First-principles data

AlPO4 [I-4] by DFT-r2SCAN => volume 15.4 Å³ per atom [lab value: volume 12.94 Å³/atom (diffraction)]
Cs2NiFe(CN)6 [Fm-3m] by r2SCAN+rVV10 => volume 16.4 Å³ per atom
Cs2WO4 [Pnma] by r2SCAN+rVV10 => volume 22.6 Å³ per atom
B1 CdS by DFT-r2SCAN => volume 20.3 Å³ per atom [lab value: CdS (F-43m): volume 24.81 Å³/atom (diffraction)]
Ti2WO6 [P21/c] by r2SCAN+U => volume 10.9 Å³ per atom
Nb4VO12 [P1] by r2SCAN+U => volume 12.6 Å³ per atom
Cu72PbSi23 [P-6m2] by DFT-r2SCAN => volume 11.8 Å³ per atom
Bi3PtO7 [C2221] by r2SCAN+rVV10 => volume 14.0 Å³ per atom
LaMn2Si2 [I4/mmm], spin-paired calculation by DFT-r2SCAN => volume 16.8 Å³ per atom [lab value: LaMn2Si2 (I4/mmm): volume 17.96 Å³/atom (diffraction)]
LuNiSi2 [Cmcm] by DFT-r2SCAN => volume 15.4 Å³ per atom
α-PbSnF4 [P4/nmm] by rev-vdW-DF2 => volume 16.4 Å³ per atom
CuGa2AsSe2 [I-4m2] by HSE06+D3 => volume 21.5 Å³ per atom
LiAcS2 [P21/c] by r2SCAN+rVV10 => volume 23.4 Å³ per atom
TbScGe [I4/mmm] by DFT-r2SCAN => volume 23.3 Å³ per atom
Hf6Zn6B [Fd-3m], spin-paired calculation by DFT-r2SCAN => volume 16.9 Å³ per atom
CsGeTaS5 [P-1] by DFT-r2SCAN => volume 27.6 Å³ per atom